Benchmark for Sr2OI2 (Ibam)

### Volume
| source | value | notes |
|---|---|---|
| r2SCAN+D4 | 31.69 Å³/atom | calculated |
| r2SCAN meta-GGA | 32.16 Å³/atom | calculated |
| DFT (PBEsol) | 30.69 Å³/atom | calculated |
| MACE-MPA-0 (machine-learned potential) | 32.94 Å³/atom | calculated |
| DFT (PBE) | 32.93 Å³/atom | calculated |
| PBE+D3 | 31 Å³/atom | calculated |
| SCAN+rVV10 | 31.49 Å³/atom | calculated |
| WC | 30.7 Å³/atom | calculated |
| r2SCAN+rVV10 | 31.26 Å³/atom | calculated |
| PET-OMat-S+D3(BJ) (machine-learned potential) | 31.24 Å³/atom | calculated |
| SevenNet-l3i5+D3(BJ) (machine-learned potential) | 31.22 Å³/atom | calculated |
| experiment | 31.09 Å³/atom | 173 K, diffraction |